When SrCa5O6 in C2/m is calculated with PBE0 (remark: without LO-TO splitting), the ω_max(Γ) is 482 1/cm.

When Sc2CuN in P4/mmm is calculated with r²SCAN, the V/N is 14.2 Å^3/atom.

We ran r²SCAN on the (110) surface of tetragonal TlInSe2 in I4/mcm (remark: may be polar) and found that its surface formation energy is 0.58 J m⁻².

When Ba5Bi6O18 in C2/m, No. 12 is calculated with r²SCAN, the incompressibility is 120 GPa.

When Cd2Zn3In2Ga3As5S5 in Pmm2 is calculated with r²SCAN, the magnetic moment is 0.00 μB/atom.

We ran GGA-PBEsol on LiSr3CeMgCd4As7 in R3m and found that its V/N is 24.7 Å^3/atom.

We ran AMSET without the carriers' screening of phonons (r²SCAN's bands fitted to HSE06's, with spin-orbit coupling) on Cd2AuGaTe4 in I-42m (temperature: 300, bands: hse06, carriers: electrons, doping: 19) and found that its Seebeck coefficient calculated with AMSET at 300 K and an electron concentration of 10¹⁹ cm⁻³ is -55 uV/K, its AMSET-calculated power factor (PF) at 300 K, maximised over electron concentration is 4.5 μW/(cm K²), its n-type PF_max at 300 K (AMSET, best axis) is 4.5 μW/(cm K²), its AMSET peak σS² along the most favourable axis divided by σS² along the least favourable axis at equal n-type doping and 300 K is 1.0 and its zT_max (n-type, 300 K, assumed κ_lat) is 0.12.

When TlSb2I3 in C2/m, No. 12 is calculated with HSE, the calculated band-gap energy is 0.78 eV.

We ran r²SCAN on BaFe2Ge2 in I4/mmm, No. 139 and found that its G is 35 GPa and its tensile modulus is 85 GPa.

We ran HSE06, with r²SCAN's spin-orbit correction on Ba2InO3F in P4/nmm, No. 129 and found that its calculated band gap energy E_g of the photodiode material is 3.62 eV.

We ran r²SCAN+rVV10 on Ba4ZnGaN4 in I41/amd and found that its V/N is 22.1 Å^3/atom.

We ran r²SCAN on ZnGe3Si4As2 in I-4m2, No. 119 and found that its density is 4.23 g/cm3, its decomposition energy (negative if stable) is 31 meV atom⁻¹ and its E_coh per atom is 3.83 eV atom⁻¹.

We ran r²SCAN+U on NiRh2O4 in Imma, No. 74 and found that its magnetic moment is 0.00 μB/atom.

When LiAgTe6 in P1 is calculated with r²SCAN+rVV10, the incompressibility is 26 GPa.

We ran r²SCAN+rVV10 on NaAlTe2 (100) in I4/mcm, No. 140 and found that its surface formation energy is 0.26 J m⁻².

When layered LiCoO2 (temperature: 300, grain: 20) is calculated with Boltzmann equation in r²SCAN+U, the directionally averaged κ_L at 300 K (BTE, r2SCAN+U) is 30.27 W/mK, the lattice thermal conductivity along the least conductive direction at 300 K (BTE, r2SCAN+U) is 8.46 W/mK, the lattice thermal conductivity anisotropy κ_max/κ_min at 300 K (r2SCAN+U, BTE) is 4.87, the mean fractional linewidth ⟨Γ/ω⟩ at T = 300 K from the r2SCAN+U phonon Boltzmann equation is 1.40 %, the κ_C/(κ_P + κ_C) at T = 300 K (r2SCAN+U phonon BTE) is 1.00 % and the mean phonon thermal conductivity κ_ph at 300 K and 20 nm grain size calculated using r2SCAN with a Hubbard U correction is 12.9 W/mK. When it is measured, the thermal conductivity is 4 W/(m K) (polycrystal, 280 K, steady-state).